DFT results

* ThCu2Sn2 (P4/nmm), (001) plane strained biaxially by +2%: PET-OMat-S (machine-learned potential) volume 21.3 Å³/atom
* TiNbMo2N4 (Cm), under an applied pressure of 1.5 GPa: PBE volume 10.3 Å³/atom
* Ti2WGe6 (C222): PBEsol volume 15.2 Å³/atom
* TiS2 (P-3m1): optB88-vdW volume 19.3 Å³/atom; vs experiment: volume = 19.14 Å³/atom (diffraction)